DFT results

When Hf2Zr2C3N (R3m) (+3% uniaxial strain along [0001]) is calculated with LDA, the atomic volume is 12.3 A^3/atom.
When InBiO2 (P4mm) is calculated with PBE, the atomic volume is 19.3 A^3/atom.
Measurements on HfV2 (Fd-3m) find a volume of 16.87 Å³/atom (diffraction). We ran PBE on C15 HfV2 (Fd-3m) and found that its atomic volume is 16.4 A^3/atom.
We ran MACE-MPA-0 (machine-learned potential) on trigonal Y3Sc2AlN6 (P3m1, trigonal) (under biaxial strain of -1% in the (0001) plane) and found that its atomic volume is 12.4 A^3/atom.
We ran PBE on Pb2SSe (P4/mmm) (-1% uniaxial strain along [001]) and found that its atomic volume is 28.3 A^3/atom.
Experiment gives unstrained Hf2Au (I4/mmm) a volume of 20.19 Å³/atom (diffraction). We ran PBEsol on tetragonal Hf2Au (I4/mmm, tetragonal) (under biaxial strain of -0.75% in the (001) plane) and found that its atomic volume is 19.7 A^3/atom.
When tetragonal BaCaW2S6 (P4/mmm, tetragonal) is calculated with SevenNet-l3i5 (machine-learned potential), the atomic volume is 22.1 A^3/atom.
When monoclinic PdNi3Si4 (Pm, monoclinic) is calculated with r2SCAN+rVV10, the atomic volume is 12.6 A^3/atom.
When orthorhombic MgCdZn2O4 (Amm2, orthorhombic) is calculated with SevenNet-0 (machine-learned potential), the atomic volume is 14.1 A^3/atom.
Measurements on unstrained NaNbS2 (P63/mmc) find a volume of 17.81 Å³/atom (diffraction). We ran PBEsol on hexagonal NaNbS2 (P6_3/mmc, hexagonal) (under biaxial strain of -3% in the (11-20) plane) and found that its atomic volume is 16.8 A^3/atom.
We ran PET-MAD-S 1.6 (machine-learned potential) on trigonal CuGaSSe (P3m1, trigonal) (uniaxial strain ∥ [0001]: -1.5%) and found that its atomic volume is 20.5 A^3/atom.
We ran PBE+U on monoclinic K2Bi2Co2O7 (C2/m, monoclinic) and found that its atomic volume is 19.7 A^3/atom.
When tetragonal WMoGeSi3 (P4mm, tetragonal) (under biaxial strain of -2% in the (001) plane) is calculated with r2SCAN, the atomic volume is 13.4 A^3/atom.
Experiment gives ZnAl2Se4 (I-4) a volume of 23.58 Å³/atom (diffraction). We ran PBE on ZnAl2Se4 (C2) and found that its atomic volume is 24.9 A^3/atom.
In experiments on HfO2 (P21/c) at ambient pressure, the volume is 11.53 Å³/atom (diffraction). When HfO2 (P42/nmc) (at 4 GPa) is calculated with PBE, the atomic volume is 11.0 A^3/atom.
We ran r2SCAN+D3(BJ) on trigonal Al3As2Sb (P3m1, trigonal) (under biaxial strain of +0.5% in the (0001) plane) and found that its atomic volume is 24.8 A^3/atom.